First-principles data

| formula | space group | case | theory | result | experiment |
|---|---|---|---|---|---|
| rock-salt LiCl | #225 | - | BLYP | maximum phonon frequency at Γ with the non-analytical term correction 365 1/cm; ωLO(Γ) 365 1/cm | zone-centre LO phonon = 398 cm⁻¹ (NaCl type, infrared reflectivity oscillator fit) |
| Bi2O2Se | #139 | - | vdW-DF-cx | theoretical minimum vertical gap between the valence and conduction bands 1.44 eV | - |
| B1 PbS | - | - | optB86b-vdW | zone-centre transverse optical phonon frequency 69.9 1/cm | zone-centre TO phonon = 67 cm⁻¹ (NaCl type, 77 K) |
| double perovskite Cs2TlAgBr6 | - | - | r²SCANh | theoretical band gap 0.00 eV | band gap = 0.95 eV (double perovskite, direct, parity-forbidden transition) |
| KEuPSe4 | P21/m | - | AM05 | E_form -0.98 eV atom⁻¹ | - |
| BaSn2S5 | #56 | - | LDA | theoretical band gap 1.43 eV | BaSn2S5 (orthorhombic): band gap = 2.35 eV (single crystal, approximate value) |
| Ni2TaAl | #225 | - | r²SCAN | volume per atom 13.0 Å^3/atom | - |
| fergusonite LaNbO4 | #15 | - | HSEsol | theoretical band gap 5.18 eV | band gap = 4.35 eV (monoclinic fergusonite, powder, UV-vis diffuse reflectance) |
| CsCu2I3 | #63 | - | HSEsol | lattice parameter a 10.183 angstrom; cell length b 13.161 angstrom; cell length c 6.140 angstrom | a = 10.548, b = 13.172, c = 6.097 Å (diffraction, on the paper's own axes) |
| CsIO3 | #160 | - | LAK | E_form -1.11 eV atom⁻¹ | CsIO3 (phase not stated): formation enthalpy = -526.3 kJ/mol (298 K) |
| wurtzite GaN | #186 | - | AM05 | lattice parameter a 3.186 angstrom; cell length c 5.188 angstrom | a = 3.19, c = 5.18 Å (2H) |
| double perovskite Ba2MgWO6 | Fm-3m | - | r²SCANh | ε(0) 20.4 | static permittivity = 20 (perovskite, ceramic, microwave frequency) |
| antifluorite Be2B | #225 | - | revPBE | bulk modulus B 142 GPa | bulk modulus = 126 GPa (ceramic, ultrasonic velocity) |
| barite-type SrSO4 | - | - | RPBE | volume per atom 14.2 Å^3/atom | volume = 12.79 Å³/atom (diffraction) |
| K3Ta2AsS11 | Cc | - | PBE0 | volume per atom 26.3 Å^3/atom | volume = 24.22 Å³/atom (100 K, diffraction) |
| perovskite RbMnF3 | - | - | PBE0 | lattice parameter a 4.256 angstrom | a = 4.25 Å |
| IrSi3 | #186 | - | r²SCAN, corrected for spin-orbit coupling | E_form 0.10 eV atom⁻¹ | - |
| Ag2CrO4 | Pnma | - | LAK | theoretical band gap 1.78 eV | band gap = 1.74 eV (orthorhombic, powder, UV-vis diffuse reflectance) |
| SrCd2Sb2 | P-3m1 | - | B3LYP | lattice parameter a 4.826 angstrom; cell length c 8.028 angstrom | a = 4.709, c = 7.822 Å (diffraction) |
| auricupride (Cu3Au) | - | - | BLYP | G (polycrystalline average) 29.3 GPa; polycrystalline elastic modulus E 81.0 GPa; Poisson's ratio (polycrystalline average) 0.380; elastic constant C11 138 GPa; elastic constant C12 100 GPa; elastic constant C13 100 GPa | C11 = 190.7 GPa (single crystal), C12 = 138.3 GPa (fcc, single crystal, ordered); Cu3Au (fcc, Fm-3m): Young's modulus = 114.74 GPa (polycrystal) |
| Tl4CdI6 | #128 | - | r²SCAN+D3 | volume per atom 37.1 Å^3/atom | volume = 37.16 Å³/atom (293 K, diffraction) |
| lacunar spinel AlV4S8 | #216 | - | LAK | magnetic moment 0.54 Bohr magnetons per atom | - |
| NaAlGe | #129 | - | r²SCAN | E_form -0.27 eV atom⁻¹ | - |
| C1b MnPtSn | - | - | HSE06, corrected for spin-orbit coupling | E_form -0.62 eV atom⁻¹ | - |
| ferberite (FeWO4) | P2/c | on the r2SCAN+U structure | G0W0 from r²SCAN+U | theoretical band gap 1.66 eV | - |
| cementite (Fe3C) | - | - | r²SCAN | E_form 0.16 eV atom⁻¹ | formation enthalpy = 25.1 kJ/mol (α-cementite) |
| EuCdGeSe4 | #40 | - | r²SCANh | E_form -1.07 eV atom⁻¹ | - |
| ScNi | #221 | - | r²SCAN+D3 | volume per atom 15.3 Å^3/atom | volume = 15.94 Å³/atom (diffraction) |
| ThCr2Si2-type BaPd2As2 | - | - | r²SCAN | volume per atom 21.3 Å^3/atom | - |
| rock-salt YbP | - | - | vdW-DF-cx | spin contribution to the Yb magnetic moment 0.00 Bohr magnetons | ordered moment = 0.79 μB (for Yb) |
| C15 TaV2 | - | - | PBE+D3 | elastic constant C33 279 GPa; elastic constant C44 34.8 GPa; elastic constant C66 34.8 GPa | - |
| Na2In2GeSe6 | #9 | - | BLYP | E_form -0.74 eV atom⁻¹ | - |